How well do first-principles methods describe orthorhombic SiS2?

Volume
- measured: 24.96 Å³/atom (diffraction)
- calculated, PET-MAD (a learned potential that was trained on r2SCAN), at its own relaxed structure and not DFT's: 26.6 Å³/atom
- calculated, PET-OMATPES (a learned potential that was trained on r2SCAN), at its own relaxed structure and not DFT's: 26.54 Å³/atom
- calculated, r2SCAN-L: 25.93 Å³/atom
- calculated, PBE+D3(BJ): 23.67 Å³/atom
- calculated, PET-MAD-S 1.6+D3(BJ) (machine-learned potential): 24.64 Å³/atom
- calculated, r2SCAN: 26.55 Å³/atom
- calculated, PBE: 33.02 Å³/atom
- calculated, r2SCAN+D4: 24.49 Å³/atom
- calculated, LDA: 22.53 Å³/atom
- calculated, HSE06: 31.77 Å³/atom
- calculated, PBE0: 31.9 Å³/atom
- calculated, optB86b-vdW: 24.21 Å³/atom
- calculated, PBEsol: 26.15 Å³/atom
- calculated, PBE+D3: 24.54 Å³/atom

Density
- measured: 2.04 g/cm³ (orthorhombic)
- measured: 2020 kg/m³, or 2.02 g/cm³ (298 K)
- measured: 2 g/cm³
- calculated, rev-vdW-DF2: 2.11 g/cm³
- calculated, r2SCAN+D4: 2.07 g/cm³
- calculated, r2SCAN+D3(BJ): 2.114 g/cm³
- calculated, vdW-DF-cx: 2.1 g/cm³
- calculated, r2SCAN: 1.92 g/cm³
- calculated, r2SCAN+rVV10: 2.1 g/cm³
- calculated, PBE+D3(BJ): 2.156 g/cm³
- calculated, r2SCAN+D3: 2.1 g/cm³
- calculated, HSE06+D3: 1.958 g/cm³